Calculated properties

Formula	Symmetry	Case	Method	Remark	Result	experiment
HfS3	P21/m	-3% uniaxial strain along [010]	DD-PBE0	-	calculated lowest direct bandgap 1.665 eV	HfS3 (monoclinic ZrSe3-type, P21/m): smallest direct gap 2.3 eV (nanostructure, UV-vis-NIR absorption)
monoclinic SnGe2Te6	C2/c	-	DFT (r2SCAN)	-	lowest Γ-point phonon frequency excluding acoustic modes (imaginary reported as negative) 22.94 cm⁻¹	-
half-Heusler TaRuSb	-	-	SCAN+rVV10	-	volume per atom 19.0 Å³ per atom	-
Na2Li4PSb	Pmm2	-	DFT (PBEsol)	-	hole effective mass (harmonic mean over directions) 0.363 m₀; polycrystalline shear modulus in the Voigt-Reuss-Hill approximation 14.36 GPa; polycrystalline Young's modulus (Hill) 35.38 GPa; Poisson's ratio (Voigt–Reuss–Hill average) 0.232; longitudinal wave speed cL in a polycrystal 4.190 km s⁻¹	-
A15 V3Al	-	-	BEEF-vdW	-	net magnetic moment μ 0.22 μ_B/atom	-
monoclinic VAl	P21/m	-	hybrid DFT (HSE06)	doubtful: it includes the strain energy of another functional's geometry	heat of formation -0.34 eV atom⁻¹	-
orthorhombic Ta2NbVS8	Pmm2	-	rVV10	-	heat of formation -1.11 eV atom⁻¹	-
orthorhombic PbCd3SSe3	Pmm2	-	DFT (r2SCAN)	-	lowest Γ-point phonon frequency excluding acoustic modes (imaginary reported as negative) 16.58 cm⁻¹; mean electronic dielectric constant ε∞ 6.453; zero-frequency electronic refractive index (directional average) 2.540	-
monoclinic K4InI3Br2	C2/m	-	WC	-	calculated VBM–CBM gap 2.72 eV	-
MnAl2Te4	I-42m	-	HISS	-	highest spin magnetic moment among all atomic sites 4.673 μB	-
tetragonal NbCuIn2	P4/mmm	-	DFT (LDA)	-	volume per atom 17.0 Å³ per atom	-
tetragonal YGaGe2	P4/mmm	-	PBEsol+SOC	-	density of states N(E) averaged over approximately EF ± 0.2 eV 0.375 states/eV per atom	-
monoclinic Pb2ZnO2I2	C2/m	-	DFT (LDA)	-	lowest Γ-point phonon frequency excluding acoustic modes (imaginary reported as negative) 55.66 cm⁻¹	-
tetragonal GeSiO4	I41md	+1% uniaxial strain along [110]	PET-OMat-S+D3(BJ) (machine-learned potential)	-	strain energy 0.522 meV atom⁻¹; applied uniaxial stress (σ > 0 for tension) 2.003 GPa	-
orthorhombic Ca2PdCuN2	Pmmm	-	DFT (PBEsol)	doubtful: it relaxed to a cell whose proportions differ from the given one's by over 8%	electrical resistivity at 300 K 6.7 μΩ-cm	-
trigonal KAlBiH	P3m1	-	DFT (PBEsol)	-	ω_max(Γ) of the simulation cell 1539 cm⁻¹	-
trigonal In2Ga2PAs3	P3m1	+1.2% uniaxial strain along [0001]	DFT (r2SCAN)	-	lowest Γ-point phonon frequency excluding acoustic modes (imaginary reported as negative) 40.35 cm⁻¹	-
trigonal Y3ScC2Te2	P3m1	on the lattice of Y3ScC2Se2	hybrid DFT (HSE06)	-	density of states N(E) averaged over approximately EF ± 0.2 eV 0.084 states/eV per atom	-
monoclinic ZrWSn2S8	C2/m	-	PET-MAD-S 1.6 (machine-learned potential)	without LO-TO splitting	ω_max(Γ) 364 cm⁻¹	-
monoclinic Si7C	Pm	-	MACE-MPA-0 (machine-learned potential)	-	lowest Γ-point phonon frequency excluding acoustic modes (imaginary reported as negative) 110.6 cm⁻¹	-
hexagonal NbAuB	P-62m	-	DFT (PBEsol)	-	density of states N(E) averaged over approximately EF ± 0.2 eV 0.712 states/eV per atom; polycrystalline shear modulus in the Voigt-Reuss-Hill approximation 94.51 GPa; polycrystalline Young's modulus (Hill) 250.7 GPa; single-crystal elastic constant C11 358.8 GPa; single-crystal elastic constant C12 184.8 GPa; single-crystal elastic constant C13 196.2 GPa	-
monoclinic Ba2SrPbTeS3	Pm	-	DFT (r2SCAN)	-	mean electronic dielectric constant ε∞ 5.835; zero-frequency electronic refractive index (directional average) 2.416	-
trigonal Ta2TiSi2C5	P3m1	-4.5% biaxial strain in the (11-20) plane, other dimensions held	rMS-RPBEl	-	calculated VBM–CBM gap 0.00 eV	-
tetragonal HfTaCu	I4mm	-	DFT (PBEsol)	-	lowest Γ-point phonon frequency excluding acoustic modes (imaginary reported as negative) 116.0 cm⁻¹	-